* BaCu2V2O8 (space group I-42d): DFT-r2SCAN volume 13 Å³/atom; vs experiment: volume = 12.72 Å³/atom (diffraction)
* Ba2Sr5Ca6 (space group Pbam): DFT-r2SCAN volume 54 Å³/atom
* hexagonal barium iron ruthenium oxide (Ba3Fe2RuO9) (space group P63mc): r2SCAN+U volume 13 Å³/atom
* triclinic manganese platinum germanide (MnPt3Ge) (space group P-1): DFT-r2SCAN volume 15 Å³/atom